First-principles data

PET-OMat-S (machine-learned potential) run on tetragonal PbTiO3 (P4mm, no. 99), at 5 GPa finished: volume per atom = 12.5 Å³ per atom; vs expt.: PbTiO3 (P4mm) at ambient pressure: volume = 12.63 Å³/atom (diffraction)
PET-OMAD-S (machine-learned potential) run on AlBAs2 (P-4m2), -1% biaxial strain in the (001) plane finished: volume per atom = 17.8 Å³ per atom
PBEsol run on NbSiAs (P4/nmm, no. 129), -1% biaxial strain in the (001) plane finished: volume per atom = 15.6 Å³ per atom; vs expt.: unstrained NbSiAs (P4/nmm): volume = 16.04 Å³/atom (diffraction)
PBEsol run on antiperovskite Ti3InC finished: volume per atom = 14.8 Å³ per atom